DFT results

Compound; Symmetry; Case; lab value; Method; Remark; Vacuum work function [eV]
LaNiRuGe2(100) slab; I-4m2; 6.1 Å slab; -; HISS; -; 3.76
TiWCr2N2(110) slab; P4mm; 4.1 Å slab; -; GGA-PBEsol; -; 4.12
FeSi2; P4/mmm; (001) surface, 5.1 Å film; FeSi2 (Cmce): work function 4.7 eV (film, ultraviolet photoelectron spectroscopy); r2SCAN+rVV10; -; 5.35
MgTaNi2(110) slab; P4/mmm; 4.3 Å slab; -; r2SCAN+rVV10; -; 4.25
FePd2O6; -; platinum-on-palladium substitution (Pt_Pd) in a sheet, site fraction 1/8; -; DFT-LDA; doubtful; 7.30
Au8Ga3Sn2; C2/m; (100) surface, 13.4 Å film; -; r2SCAN meta-GGA; -; 4.52
Ta6Mo; -; (10-11)-oriented slab, ~8 Å thick ({653} of the parent cubic lattice); -; vdW-DF2; -; 3.63
Pd6Sb2P(10-10) slab; P-62m; 18.0 Å slab; -; SCAN+rVV10; -; 4.75
CrB-type manganese monoboride(100) slab; -; 8.7 Å slab; -; PBEsol+SOC; -; 4.33
Fe3B2(101) slab; P4/mbm; 3.8 Å slab; -; GGA-PBEsol; -; 4.57
Mo4Rh5Zn(101) slab; P4/mmm; 5.4 Å slab; -; HSE06 hybrid DFT; -; 4.12
Ti2Ni; -; (101)-oriented slab, thickness ≈ 14 Å, indexed as {310} in the underlying cubic cell, Nb substituted for the outermost Ti; -; HSE06 hybrid DFT; -; 3.50